Calculated properties

At the DFT (PBE) level, NaLiNb2O6 [R3] (+1% biaxial strain in the (10-10) plane) shows a lattice constant c of 14.14 Å, a density of 4.342 g/cm³, a mean distance to the nearest neighbour of 1.954 Å, a shortest distance from Li to its first shell of neighbours of 2.149 Å, a longest distance from Li to its first shell of neighbours of 2.377 Å and a strain normal to the (10-10) plane of -0.605 %.
At the LAK level, VO₂ (vanadium oxide) [#87] shows a density of states within about 0.4 eV of the Fermi level of 0.355 states/eV per atom, a spin polarisation near the Fermi level of 99.99 % and a largest spin moment on one atom of 1.107 μB.
Experiment gives W0.5Mo0.5S2 (alloy, P63/mmc) a band gap of 1.4 eV (photoluminescence at ambient conditions). At the HSE06 hybrid DFT level, ordered W₀.₅Mo₀.₅S₂ [#187] shows a theoretical band gap of 1.35 eV.
According to DFT-LDA, SnSi₄C₃Ge₂ [#160] (at 4 GPa) has a change in volume of -2.935 %.
At the DFT (PBE) level, La₂AlGaO₆ (lanthanum aluminum gallium oxide) [#148] (at 5 GPa) shows a theoretical band gap of 4.35 eV.
At the PBE+D3(BJ) level, AlB₅N₆ [#155] (biaxially strained by +2% in the (0001) plane) shows an electron effective mass of 1.02 m_e.
According to SevenNet-l3i5 (machine-learned potential), GaSb (gallium antimonide) (biaxially strained by +1% in the (001) plane) has a volume of 29.7 Å³/atom.
According to DFT (PBE), La₄Pd₃O₁₀ (lanthanum palladium oxide) [#139] has a theoretical band gap of 0.00 eV.
At the PET-OMat-S (machine-learned potential) level, YNi2Al3 [P6/mmm] (-4.5% biaxial strain in the (11-20) plane) shows an energy relative to the unstrained cell of 48.18 meV/atom and a mean in-plane stress, positive in tension of -11.33 GPa.
At the DFT (PBEsol) level, Sc₂InN₃ (scandium indium nitride) [#164] shows a mean electronic relative permittivity of 9.667.
At the PET-OMat-S (machine-learned potential) level, C5Si7 [Cm] shows a lowest optical phonon at the zone centre (negative if imaginary) of 88.68 cm⁻¹.
At the EAM (force field) level, L10 AuCu [P4/mmm] (+0.5% biaxial strain in the (001) plane) shows an energy relative to the unstrained cell of 0.282 meV/atom and a mean in-plane stress, positive in tension of 0.635 GPa.